Simulation summary

Mg14MnAl [Amm2] was studied in r²SCAN, where its m(Mn) equals 4.22 μB and its m(Al) equals -0.05 μB.

Within r2SCAN+U, monoclinic RbCuGaF6 (rubidium copper gallium fluoride) [C2, #5] is found to have a m(Cu) of 0.81 μB.

Within r2SCAN+U, monoclinic Li2MnCl6 (lithium manganese chloride) [P2_1/c, #14] is found to have a m(Mn) of 3.17 μB.

Within r²SCAN, rhombohedral Eu2S3O12 [R-3c, #167] is found to have a m(Eu) of 5.94 μB.

Within r²SCAN, trigonal PuZn2P2 (plutonium zinc phosphide) [P-3m1, #164] is found to have a m(Pu) of 5.10 μB.

Within r²SCAN, tetragonal intermetallic Hf4FeCo3 [I4/mmm, #139] is found to have a m(Hf) of -0.24 μB and a m(Fe) of 1.32 μB.

Within r2SCAN+U+rVV10, CoCrI6 [C2/c] is found to have a m(Co) of 2.53 μB and a m(Cr) of 3.15 μB.

Within r2SCAN+U+rVV10, cubic K2CrCl6 (potassium chromium chloride) [Fm-3m, #225] is found to have a m(Cr) of 2.06 μB and a m(Cl) of -0.04 μB.

Within r²SCAN, Ba4Ir [Fdd2] is found to have a m(Ir) of 0.03 μB.

monoclinic AgMgNiCl6 (silver magnesium nickel chloride) [C2/c, #15] was studied in r2SCAN+U, where its m(Ag) equals -0.34 μB and its m(Ni) equals 1.61 μB.

Within r2SCAN+U, cubic EuCu3Mn4O12 (europium copper manganese oxide) [Im-3, #204] is found to have a m(Eu) of -6.14 μB, a m(Cu) of -0.64 μB, a m(Mn) of 2.84 μB and a m(O) of -0.09 μB.

orthorhombic intermetallic HfTi5Pd6 [Cmmm, #65] was studied in r²SCAN, where its m(Hf) equals -0.13 μB.

monoclinic HfVSe4 (hafnium vanadium selenide) [P2/m, #10] was studied in r2SCAN+rVV10, where its m(V) equals 1.39 μB.

triclinic C28H46Mn [P-1, #2] was studied in r2SCAN+rVV10, where its m(Mn) equals 0.89 μB.

tetragonal C8H4CuN4NiS4 [P4_2/mmc, #131] was studied in r2SCAN+rVV10, where its m(Cu) equals 0.59 μB and its m(N) equals 0.06 μB.

Within r²SCAN, rhombohedral BaRhF6 (barium rhodium fluoride) [R-3, #148] is found to have a m(Rh) of 0.58 μB and a m(F) of 0.04 μB.

Within r²SCAN, hexagonal UCoGe (uranium cobalt germanide) [P6_3/mmc, #194] is found to have a m(U) of 2.10 μB, a m(Co) of -1.47 μB and a m(Ge) of -0.10 μB.

Within r²SCAN, tetragonal CeAg2Ge2 (cerium silver germanide) [I4/mmm, #139] is found to have a m(Ce) of 0.95 μB. As measured, it has an ordered moment of 1.5 μB (for Ce).

KEuS2 [R-3m] was studied in r2SCAN+rVV10, where its m(Eu) equals 6.31 μB and its m(S) equals -0.18 μB.

Within r²SCAN, monoclinic Co4Mn4GeSi3 [Pm, #6] is found to have a m(Ge) of -0.09 μB.

Within r2SCAN+U, cubic Sr4CuFe3O12 (strontium copper iron oxide) [Im-3m, #229] is found to have a m(Cu) of -0.82 μB and a m(Fe) of 3.24 μB.

LaCeO2Se [P3m1] was studied in r²SCAN, where its m(Ce) equals 0.91 μB.

Within r2SCAN+rVV10, rhombohedral K3GdCl6 (potassium gadolinium chloride) [R-3, #148] is found to have a m(Gd) of 6.94 μB.

Within r2SCAN+rVV10, monoclinic Rb3PaPu2Se6 (rubidium protactinium plutonium selenide) [C2/m, #12] is found to have a m(Pa) of 1.10 μB and a m(Pu) of 5.11 μB.

orthorhombic intermetallic Ti6Mn5Co [Immm, #71] was studied in r²SCAN, where its m(Co) equals 0.98 μB.

rhombohedral intermetallic BaNi2Ir [R3m, #160] was studied in r²SCAN, where its m(Ir) equals 0.26 μB.

Within r²SCAN, monoclinic KCuCrSe3 (potassium copper chromium selenide) [P2_1/m, #11] is found to have a m(Cu) of -0.09 μB and a m(Cr) of 2.85 μB.

Within r²SCAN, spinel Cr4FeCuS8 is found to have a m(Cu) of -0.11 μB, a m(Fe) of -3.47 μB and a m(Cr) of 2.70 μB. Experimentally, Cr4FeCuS8 (F-43m) has an ordered moment of 3.06 μB (powder, for Fe, neutron diffraction) and an ordered moment of 2.7 μB (for Cr, neutron powder diffraction).

cubic intermetallic Ca3MgZn [Pm-3m, #221] was studied in r²SCAN, where its m(Zn) equals 0.15 μB.

Within r2SCAN+U, trigonal Pb3Mn5V2O16 (lead manganese vanadium oxide) [P-3m1, #164] is found to have a m(V) of 0.07 μB.

Within r2SCAN+U+rVV10, RbTlMnBr6 [P-31c] is found to have a m(Mn) of 3.58 μB and a m(Br) of -0.10 μB.

tetragonal intermetallic CrNi14Zn [P4/mmm, #123] was studied in r²SCAN, where its m(Cr) equals -2.59 μB.